DFT results

At the DFT-r2SCAN level, the Zn_Pt defect (4-fold site) in Pt2Pd4GeSi2 (Amm2) (1 in 8) shows a density of states within about 0.4 eV of the Fermi energy of 0.173 states/eV per atom.
At the PET-MAD-S 1.6 (machine-learned potential) level, ordered Zr0.75Ti0.25O2 (I-42m) (remark: doubtful: the cell and its end members may not have kept one structure) shows a ΔH_mix relative to ZrO2 (P42/nmc) and TiO2 (P42/nmc) of -29.60 meV atom⁻¹.
According to DFT-PBE, the V_Bi^× defect in alpha-bismuth ferrite (30-atom cell) has a calculated energy of the lowest unoccupied state relative to the highest occupied state of 0.000 eV.
At the EAM (force field) level, the (0001) surface plane of hcp copper (8.4 Å film) shows a specific surface energy of 1.2 J/m^2. When Cu (Fm-3m) is measured, the mean surface energy is 1.75 J/m² (in ultra high vacuum or helium).
At the rev-vdW-DF2 level, a freestanding sheet of VGe2As (R3m) (2 layers) shows an electron work function of 4.7 eV.
According to DFT-PBEsol, a (110)-oriented film of indium monotelluride (about 13 Å thick, with Ga for the outermost In) has an electron work function of 4.5 eV.
At the DFT-PBE level, the (010) surface of CoNiGeSi (Pmc21) (17.7 Å film) shows a density of states within about 0.2 eV of the Fermi energy of 0.377 states/eV per atom.
At the DFT (LDA) level, indium aluminum gallium nitride (In3Al2GaN6) (C2/m) shows a calculated bandgap of 1.0 eV.
According to DFT-PBEsol, orthorhombic nickel monosilicide (Pnma) has an average volume per atom of 12 A^3/atom. In the lab, it shows a volume of 12.09 Å³/atom (diffraction).
At the DFT-PBE level, the N_i^× defect in titanium telluride (Ti5Te4) (I4/m) (27-atom cell) shows a density of states within about 0.4 eV of the Fermi energy of 0.822 states/eV per atom.
At the DFT-PBEsol level, the (010) surface plane of gallium aluminum arsenide (GaAl2As3) (Imm2) (12.1 Å film) shows an average nearest-neighbor distance of 2.449 angstrom, a film thickness (nucleus to nucleus) of 10.57 angstrom and a separation of the closest pair of atoms of 2.432 angstrom.
According to DFT-PBEsol, zinc-blende BeS (F-43m) has an average volume per atom of 14 A^3/atom.
According to DFT-PBEsol, a neutral N vacancy (next to 2 Hf and 4 Ti) in HfZrTi2N4 (Pmmm) (32-atom cell) has a mean radial displacement of the defect's first coordination shell (positive outward) of 0.110 angstrom and a maximum host-atom displacement of 0.130 angstrom.
At the DFT-PBEsol level, the (100) surface of Ba2PbAs2 (Cmc21) (4.5 Å film) shows a valence band maximum below the vacuum level of 2.6 eV.
According to DFT-PBEsol, the Al_Ti defect in a sheet of ordered Zr0.5Ti0.5Se2 (under +0.5% of biaxial strain in its plane, 16.7% Al) has a density of states within about 0.4 eV of the Fermi energy of 0.178 states/eV per atom.
At the DFT-PBEsol level, the (100) surface plane of copper thallium selenide (Cu2TlSe2) (I4/mmm) (3.8 Å film) shows a density of states within about 0.2 eV of the Fermi energy of 0.317 states/eV per atom.
According to DFT-PBE, the (100) surface plane of t-zirconia (3.6 Å film) has a calculated bandgap of 3.6 eV. When bulk ZrO2 (tetragonal, P42/nmc) is measured, the band gap is 5.8 eV.
At the PBE+D3(BJ) level, the (001) surface plane of rock-salt rubidium chloride (Fm-3m) (6.5 Å film) shows a valence band maximum below the vacuum level of 6.0 eV.
According to MACE-MPA-0 (machine-learned potential), LaLuTa2O8 (P2) has a ΔEf of -3.4 eV/atom.
At the DFT-HSE06 level, Sn2TeSSe2 (P2/m) (remark: doubtful: the step to a band edge, which was taken from another method's bands, may not hold here) shows a calculated smallest direct gap of 0.660 eV.
According to DFT-PBE, Ni6CuInAu4 intermetallic (Pmm2) (remark: doubtful: it includes the strain energy of another functional's geometry) has a ΔH_mix relative to Ni6CuIn5 (Pmm2) and Ni6CuAu5 (Pmm2) of -32.50 meV atom⁻¹.
According to PET-OMat-S (machine-learned potential), the (100) surface of MnVO4 (Cmmm) (12.6 Å film) has a specific surface energy of 0.8 J/m^2.
At the HSE06@PBE level, alumina (R-3) shows a calculated bandgap of 7.7 eV. When Al2O3 (phase not stated) is measured, the band gap is 8.8 eV (direct).
At the DFT-HSE06 level, lead tin telluride (Pb4SnTe5) (R-3m) shows a calculated bandgap of 1.0 eV. In the lab, Pb0.8Sn0.2Te (alloy, Fm-3m) shows a band gap of 0.21 eV (300 K, p-type, near-surface region, from extrapolation of capacitance curve, electrolyte capacitance-voltage).
At the WC level, the S_P defect in a sheet of AgBiPCl (under +1% of biaxial strain in its plane, 25% S) (remark: doubtful: the moment doesn't fit the electron count, so bands are partly filled on this k-mesh) shows a net spin magnetisation per cell of 0.850 μB and a maximum local spin moment of 0.212 μB.
According to DFT-PBEsol, the (11-20) surface plane of δ-tungsten mononitride (5.7 Å film) has a specific surface energy of 2.0 J/m^2.
At the MACE-MPA-0 (machine-learned potential) level, a neutral Si vacancy in 3C-SiC (F-43m) (32-atom cell, C-rich) shows a defect formation enthalpy ΔHf of 5.6 eV.
According to r2SCAN+D3(BJ), Hf2ZrS5Se (P3m1) has an a-axis lattice constant of 3.657 angstrom and a cell parameter along the c axis of 17.74 angstrom.
According to DFT (LDA), Hf2V2CN3 (C2/m) has a density of states within about 0.2 eV of the Fermi energy of 0.494 states/eV per atom.
According to DFT-PBE, the Te_I defect in B1 sodium iodide (6.25% Te) has a net spin magnetisation per cell of 1 μB and a maximum local spin moment of 0.301 μB.
At the SevenNet-l3i5 (machine-learned potential) level, strontium titanium tin oxide (Sr2TiSnO6) (P4/mbm) shows an average volume per atom of 13 A^3/atom.
According to DFT-PBEsol, the P_O defect in sinoite (disilicon dinitride oxide) (1 in 6) has a net spin magnetisation per cell of 1 μB and a maximum local spin moment of 0.342 μB.